{"formula": "Cs9I7", "sg": "C2/m, monoclinic", "xc": "r2SCAN", "cell volume per atom [Å³/atom]": 66.9}
{"formula": "TaMnN2", "sg": "Cmcm, orthorhombic", "xc": "r2SCAN", "cell volume per atom [Å³/atom]": 10.4}
{"formula": "VBr5", "sg": "C2/m, monoclinic", "xc": "r2SCAN+D4", "cell volume per atom [Å³/atom]": 28.7}
{"formula": "RbMn2Sb2", "sg": "I4/mmm", "xc": "r2SCAN", "cell volume per atom [Å³/atom]": 28.6}
{"formula": "BaHgO2", "sg": "R-3m", "xc": "PBE", "cell volume per atom [Å³/atom]": 24.5, "lab value": "BaHgO2 (P6322): volume 20.59 Å³/atom (diffraction)"}
{"formula": "KTaF6", "sg": "Fm-3m", "xc": "PBE", "cell volume per atom [Å³/atom]": 24.6}
{"formula": "IrF9", "sg": "R-3, rhombohedral", "xc": "PBE", "cell volume per atom [Å³/atom]": 29.7}
{"formula": "Gd2RbAsS2", "sg": "P-3m1, trigonal", "xc": "PBE", "cell volume per atom [Å³/atom]": 27.6}
{"formula": "HgMn7O12", "sg": "Im-3", "xc": "r2SCAN", "cell volume per atom [Å³/atom]": 10.0}
{"formula": "LaSrF4", "sg": "P4/mmm, tetragonal", "xc": "r2SCAN", "cell volume per atom [Å³/atom]": 16.5}
{"formula": "MnRb2Cl4", "sg": "I4/mmm, tetragonal", "xc": "r2SCAN+U", "cell volume per atom [Å³/atom]": 29.7, "lab value": "volume 29.40 Å³/atom (diffraction)"}
{"formula": "Cs2CuSb", "sg": "Cmcm", "xc": "HSEsol", "cell volume per atom [Å³/atom]": 38.9}
{"formula": "InK3P2", "sg": "Ibam, orthorhombic", "xc": "r2SCAN", "cell volume per atom [Å³/atom]": 31.5}
{"formula": "NiMoSi", "sg": "Imma, orthorhombic", "xc": "r2SCAN", "cell volume per atom [Å³/atom]": 12.2}
{"formula": "Mn3Al4Si3N10", "sg": "C2", "xc": "r2SCAN", "cell volume per atom [Å³/atom]": 10.5}
{"formula": "Cu2La2Ba2TlO9", "sg": "I4/mmm, tetragonal", "xc": "r2SCAN", "cell volume per atom [Å³/atom]": 14.4}
{"formula": "Tb3Pd3Sb4", "sg": "I-43d", "xc": "r2SCAN", "cell volume per atom [Å³/atom]": 23.4}
{"formula": "BiLiPoBr2", "sg": "R3m, rhombohedral", "xc": "optB86b-vdW", "cell volume per atom [Å³/atom]": 32.0}
{"formula": "FeBO3", "sg": "P-31c, trigonal", "xc": "r2SCAN", "cell volume per atom [Å³/atom]": 9.0, "lab value": "FeBO3 (R-3c): volume 8.95 Å³/atom (diffraction)"}
{"formula": "Sr2LaMn2O7", "sg": "I4mm", "xc": "r2SCAN", "cell volume per atom [Å³/atom]": 12.4}
{"formula": "gamma-MnSe", "xc": "r2SCAN+rVV10", "cell volume per atom [Å³/atom]": 24.6, "lab value": "volume 24.70 Å³/atom (diffraction)"}
{"formula": "Li2KAs", "sg": "Pmmn, orthorhombic", "xc": "PBE", "cell volume per atom [Å³/atom]": 23.8}
{"formula": "NaCl-type GdO", "xc": "r2SCAN", "cell volume per atom [Å³/atom]": 14.5}
{"formula": "TiCr2O6", "sg": "P42/mnm, tetragonal", "xc": "PBE", "cell volume per atom [Å³/atom]": 10.0}
{"formula": "B33 NiHf", "sg": "Cmcm, orthorhombic", "xc": "r2SCAN", "cell volume per atom [Å³/atom]": 16.0}
{"formula": "AuCoCsAs", "sg": "P4/nmm, tetragonal", "xc": "r2SCAN", "cell volume per atom [Å³/atom]": 25.0}
{"formula": "NbLi3S4", "sg": "I-43m, cubic", "xc": "HSEsol", "cell volume per atom [Å³/atom]": 16.5}
{"formula": "ZnRuP", "sg": "P4/nmm, tetragonal", "xc": "r2SCAN", "cell volume per atom [Å³/atom]": 14.6}
{"formula": "SnInCsCl6", "sg": "P212121, orthorhombic", "xc": "HSEsol", "cell volume per atom [Å³/atom]": 30.4}
{"formula": "VNaF6", "sg": "Fm-3m, cubic", "xc": "r2SCAN+U", "cell volume per atom [Å³/atom]": 16.6}
{"formula": "low-temperature Li3AsO4", "xc": "r2SCAN", "cell volume per atom [Å³/atom]": 10.4}
{"formula": "ThIr2P2", "sg": "P4/nmm", "xc": "PBEsol", "cell volume per atom [Å³/atom]": 16.5}